DFT results

With DFT-PBEsol, we obtain for the (0001) surface of Sc2Ni6Si (space group P-3m1) (15.9 Å film) a theoretical band gap of 0.00 eV.
With HISS, we obtain for Hf₂WTiO₈ (010) (space group Cmm2) (thickness t = 10.1 Å) (remark: doubtful: the run may have ended in a false, metastable or unconverged electronic or spin state) a theoretical band gap of 0.00 eV.
With DFT-HSE06, we obtain for the (001) surface of Mg3PdZn (space group C2/m) (11.3 Å film) a theoretical band gap of 0.00 eV.
Calculations on TaPd₃ (100) (space group Pmmn) (thickness t = 4.5 Å) with DFT-HSE06 yield a theoretical band gap of 0.00 eV.
With SCAN+rVV10, we obtain for Rh4BiP3S4 (space group R3) a theoretical band gap of 1.25 eV.
With B1WC, we obtain for Hf₂SnS₅Se (space group Cm) a theoretical band gap of 1.57 eV.
With DFT-HSE06, we obtain for Sc₄Ni₃In (space group C2/m) a theoretical band gap of 0.00 eV.
Calculations on a (100) slab of Tl₂HSBr (around 12 Å in thickness, indices relative to the ordered structure's axes, outermost Tl exchanged for K) with HSEsol yield a theoretical band gap of 2.66 eV.
With DFT-HSE06, we obtain for Sc₄ZrRu₅ (101) (space group P4/mmm) (thickness t = 12.5 Å) a theoretical band gap of 0.00 eV.
With GW (G₀W₀@r2SCAN), we obtain for the (11-20) surface of LiSrP (space group P63/mmc) (8.7 Å film) a theoretical band gap of 2.06 eV.
Calculations on a sheet of Ca2CdI6 (space group P-31m) (4 layers) with HSE06+D3 (remark: doubtful: the cell may not be fully relaxed) yield a theoretical band gap of 3.60 eV.
With HSE12s, we obtain for MgCu₂Zn₄ (100) (space group I4/mmm) (thickness t = 9.5 Å) a theoretical band gap of 0.00 eV.
Calculations on TlSbF₆ (space group C2/m) with HSE12s yield a theoretical band gap of 5.48 eV.
Calculations on the (10-10) surface of Ta2NbP3 (space group R32) (8.2 Å film) with DFT-HSE06 yield a theoretical band gap of 0.00 eV.
Calculations on the (010) surface of BaSrZnP2 (space group Cmc21) (8.3 Å film) with DFT-HSE06 yield a theoretical band gap of 1.23 eV.
In the lab, SnTiO3 (R-3) shows a band gap of 1.82 eV (powder, diffuse reflectance). With DFT-HSE06, we obtain for ilmenite-type SnTiO₃ (space group R-3) a theoretical band gap of 1.85 eV.
Calculations on the (100) surface of LaCoGeN (space group P4/nmm) (5.7 Å film) with HISS yield a theoretical band gap of 0.00 eV.
Calculations on the (11-20) surface of LaIrCoO6 (space group P312) (5.0 Å film) with DFT-HSE06 yield a theoretical band gap of 2.49 eV.
With DFT-HSE06, we obtain for Ca₃Hf₂TiIr₃Ga₃ (space group Imm2) a theoretical band gap of 1.35 eV.
Calculations on Zr₄Ga₂BC (space group P2/m) with mBEEF yield a theoretical band gap of 0.00 eV.
With BEEF-vdW, we obtain for Ti₄Zn (space group Fmmm) a theoretical band gap of 0.00 eV.
Calculations on Cu₄Al (100) (space group I4/m) (thickness t = 8.6 Å) with DFT-HSE06 yield a theoretical band gap of 0.00 eV.
With DFT-HSE06, we obtain for a (110) slab of Pd₈Te (~12 Å thick, outermost Pd replaced by Pt) a theoretical band gap of 0.00 eV.
With DFT (LDA), we obtain for FePtCu2 (space group P4mm) a theoretical band gap of 0.00 eV.
Calculations on CoPd₃Ni₄ (100) (space group I4/mmm) (thickness t = 9.2 Å) with HISS yield a theoretical band gap of 0.00 eV.
With HSE12s, we obtain for ZrMoGe (001) (space group Pnma) (thickness t = 12.4 Å) a theoretical band gap of 0.00 eV.
Calculations on FrLuS₂ (11-20) (space group R-3m) (thickness t = 4.0 Å) with r2SCAN+SOC yield a theoretical band gap of 3.29 eV.
With DFT-PBEsol, we obtain for Sr₈Cd₂In₂Sn₃Si (space group Fmm2) a theoretical band gap of 0.00 eV.
Calculations on TiWMoAl (space group F-43m) with DFT-PBEsol yield a theoretical band gap of 0.00 eV.
With DFT (LDA), we obtain for Ti₄GaGeN₂ (space group P-6m2) a theoretical band gap of 0.00 eV.
Calculations on Ti₃TaCu₂ (space group P4/mmm) with DFT-PBEsol yield a theoretical band gap of 0.00 eV.
With DFT-r2SCAN, we obtain for K₂LiGaAs₂ (space group Cmce) a theoretical band gap of 1.31 eV.